KZr4N5 (R-3m) / DFT (r2SCAN) / ΔEf -1.70 eV atom⁻¹
Cs2PdGeO4 (P4_2/m) / DFT (r2SCAN) / ΔEf -1.49 eV atom⁻¹
In7AlP8 (F-43m) / r2SCAN+rVV10 / ΔEf -0.39 eV atom⁻¹
RbW30Mo12Bi4 (P4/mmm) / DFT (r2SCAN) / ΔEf 0.03 eV atom⁻¹
Ba3Y2MoO9 (Immm) / DFT (r2SCAN) / ΔEf -3.17 eV atom⁻¹
La2ThScNi4 (Pmm2) / DFT (r2SCAN) / ΔEf -0.34 eV atom⁻¹
Sc3Zr6Hg4B16 (P-3m1) / DFT (r2SCAN) / ΔEf -0.87 eV atom⁻¹
AgSnF5 (C2/c) / DFT (r2SCAN) / ΔEf -2.26 eV atom⁻¹
NiPtO3 (P-1) / r2SCAN+U / ΔEf -0.90 eV atom⁻¹
Dy12TiSi11O41 (Cm) / DFT (r2SCAN) / ΔEf -3.49 eV atom⁻¹
pyrochlore lanthanum stannate / r2SCAN+rVV10 / ΔEf -2.88 eV atom⁻¹ [observed: formation enthalpy -3091 kJ/mol (drop solution calorimetry with the oxides' enthalpies)]
Sm2Mg2NiCuBi4 (P3m1) / HSE06+D3 / ΔEf -0.53 eV atom⁻¹
ZnSn3O7 (P6_3) / DFT (r2SCAN) / ΔEf -1.72 eV atom⁻¹
Ba3Lu2H2O5 (P4/nmm) / HSEsol / ΔEf -2.63 eV atom⁻¹
Sc2Zr2C2NHF (R3m) / DFT (r2SCAN) / ΔEf -1.63 eV atom⁻¹
Li3Y7Ge2S8 (P1) / DFT (r2SCAN) / ΔEf -1.91 eV atom⁻¹
LaB3O6 (C2/c) / DFT (r2SCAN) / ΔEf -2.98 eV atom⁻¹
IrGe2 (P2/m) / DFT (r2SCAN) / ΔEf -0.24 eV atom⁻¹
Rb2HfO2(O2) (C2/c) / DFT (r2SCAN) / ΔEf -2.35 eV atom⁻¹
LiCdAlTe3 (Cm) / hybrid DFT (HSE06) / ΔEf -0.75 eV atom⁻¹
hexagonal boron nitride / HSE06+D3 / ΔEf -1.35 eV atom⁻¹ [observed: formation enthalpy -250 kJ/mol (298 K, NIST-JANAF thermochemical tables)]
NaSr4Ni6Zn2Si (P-3m1) / r2SCAN+rVV10 / ΔEf -0.21 eV atom⁻¹
magnesium antimonide (P-3m1), no spin / r2SCAN+rVV10 / ΔEf -0.49 eV atom⁻¹ [observed: Mg3Sb2 (hexagonal, P-3m1): formation enthalpy -0.6219 eV/atom (298 K)]
WSeS (Pnnm) / r2SCAN+rVV10 / ΔEf -0.77 eV atom⁻¹